DFT results

crystal	space group	case	lab value	functional	cell volume per atom [Å^3/atom]
rock-salt BaTe	No. 225	-0.75% strain applied along the [001] axis	unstrained BaTe (Fm-3m): volume 42.62 Å³/atom (diffraction)	PBE+D3(BJ)	42.2
A15 AuZr3	No. 223	-	volume 20.64 Å³/atom (diffraction)	PET-OMat-S (machine-learned potential)	21.2
TlNaO2	No. 166	under 3 GPa pressure	-	DFT (PBEsol)	13.0
face-centered cubic Ir	-	-	volume 14.15 Å³/atom (diffraction)	r2SCAN meta-GGA	14.3
TiPbSe3	No. 99	-	-	r2SCAN meta-GGA	28.5
zinc-blende InP	F-43m	-1% biaxial strain in the (110) plane	unstrained InP (F-43m): volume 25.41 Å³/atom (diffraction)	GFN1-xTB (tight binding)	26.4
PtCu3	Pm-3m	at 3 GPa	-	PW91	12.7
Li2CN2	No. 139	-1.5% biaxial strain parallel to (001)	unstrained Li2CN2 (I4/mmm): volume 11.78 Å³/atom (diffraction)	PET-MAD-S 1.6 (machine-learned potential)	11.4
Mo2WTa	No. 225	-	-	DFT (PBEsol)	15.9
dhcp Ag	-	under 7.5 GPa pressure	Ag (P63/mmc) at ambient pressure: volume 18.04 Å³/atom (diffraction)	DFT-LDA	15.5
cristobalite-type BAsO4	No. 82	under 2.5 GPa pressure	BAsO4 (I-4) at ambient pressure: volume 11.26 Å³/atom (diffraction)	PET-OMat-S (machine-learned potential)	11.5
alpha-Ti	-	-1.6% biaxial strain parallel to (0001)	unstrained Ti (P63/mmc): volume 17.64 Å³/atom (diffraction)	r2SCAN meta-GGA	17.0